First-principles data

D022 Pd₃Ta, +3.6% [100] uniaxial strain / DFT-r2SCAN / lowest optical phonon at the zone centre (negative if imaginary): 113.7 cm⁻¹
InLiRb₂F₆ (Fm-3m, #225) / WC / volume: 14.8 Å³/atom
Mn2OsAl3 (P4/mmm) / PBEsol+SOC / theoretical band gap: 0.00 eV
Sb₂SO₆ (C2/c, #15), biaxially strained by -2.25% in the (010) plane / DFT-PBEsol / volume: 13.1 Å³/atom
Zn2SnS4 (I-4) / DFT-r2SCAN / mean electron effective mass: 0.24 m_e
Al₃PSb₂ (P3m1, #156), under 4.5 GPa pressure / r2SCAN0 / theoretical smallest direct gap: 2.079 eV
ScSi2NbO8 (I-4m2) / DFT-PBEsol / formation energy: -3.01 eV/atom
CdAs2PbO6 (R3) / DFT-PBEsol (remark: doubtful) / hole mass (harmonic mean over directions): 3.892 m_e
ZrCl₄ (I-42m, #121), under 4 GPa pressure / rVV10 / volume: 24.9 Å³/atom; vs experiment: ZrCl4 (P2/c) at ambient pressure: volume = 27.82 Å³/atom (diffraction)
ZnMgS₂ (I-42d, #122), +1% [110] uniaxial strain / DFT-PBEsol / lowest optical phonon at the zone centre (negative if imaginary): 97.83 cm⁻¹
Fe₃Si (Fm-3m, #225), -3.6% [110] uniaxial strain / r2SCAN+rVV10 / density of states within about 0.2 eV of the Fermi level: 0.685 states/eV per atom / mean Fermi velocity: 4.059 10⁵ m/s / spin polarisation near the Fermi level: -40.17 % / largest spin moment on one atom: 2.652 μB / energy relative to the unstrained cell: 2.672 meV/atom / uniaxial stress, positive in tension: -2.007 GPa; vs experiment: unstrained Fe3Si (Fm-3m): ordered moment = 1.2 μB (for Fe)
Cs2NaZnF6 (Fm-3m), at 4 GPa / r2SCAN+D3(BJ) (remark: doubtful: the average over energy may be far from the value at the Fermi level itself, and can even change the other way) / density of states within about 0.2 eV of the Fermi level: 0.885 states/eV per atom
YRuGa5 (P4/mmm) / DFT (LDA) / density of states within about 0.2 eV of the Fermi level: 0.319 states/eV per atom
NiAs-type BeTe (P63/mmc) / DFT-r2SCAN / density of states within about 0.2 eV of the Fermi level: 0.142 states/eV per atom / energy relative to the zinc blende structure: 569.5 meV/atom
Ag2AlBTeSe3 (P1) / DFT-HSE06 / theoretical band gap: 2.10 eV
Ag₂GeTe₃ (Cmc2₁, #36) / MACE-MPA-0 (machine-learned potential) / volume: 32.4 Å³/atom
calcium titanate-type Al₂MgO₄ / HSE06+BSE / refractive index at 589 nm with excitons: 1.800; vs experiment: Al2MgO4 (cubic spinel, Fd-3m): refractive index = 1.72 (ceramic)
InTl₂Sc₃S₆ (C2/m, #12) / r2SCAN+rVV10 / hole mass (harmonic mean over directions): 0.310 m_e
Be₃Fe (P4/mmm, #123), +1.6% [110] uniaxial strain / DFT-HSE06 (remark: not the ground state; doubtful: it relaxed to a cell whose proportions differ from the given one's by over 8%) / density of states within about 0.4 eV of the Fermi level: 0.221 states/eV per atom / highest zone-centre vibration of the computed cell: 588.7 cm⁻¹ / largest spin moment on one atom: 2.407 μB / energy relative to the unstrained cell: 1.126 meV/atom / uniaxial stress, positive in tension: 1.421 GPa
YSc3C2 (R-3m) / DFT-r2SCAN / formation energy: -0.58 eV/atom
Mg₂Cd₃STe₄ (Imm2, #44) / DFT-PBEsol (remark: doubtful) / static dielectric constant: 9.9
FeMnCo₂Sc₂Ge₄ (C222, #21) / DFT (LDA) (remark: not the ground state; doubtful) / formation energy: -0.52 eV/atom
CoNi3 (I4/mmm) / r2SCAN+SOC / net magnetic moment: 0.98 μB/atom; vs experiment: CoNi3 (Fm-3m): saturation moment per atom = 0.9 μB (extrapolated to 0 K and infinite field, magnetic induction)
ZnNiPtTi (I-4m2, #119) / MGGAC (remark: doubtful: the average over energy may be far from the value at the Fermi level itself, and can even change the other way) / density of states within about 0.2 eV of the Fermi level: 0.469 states/eV per atom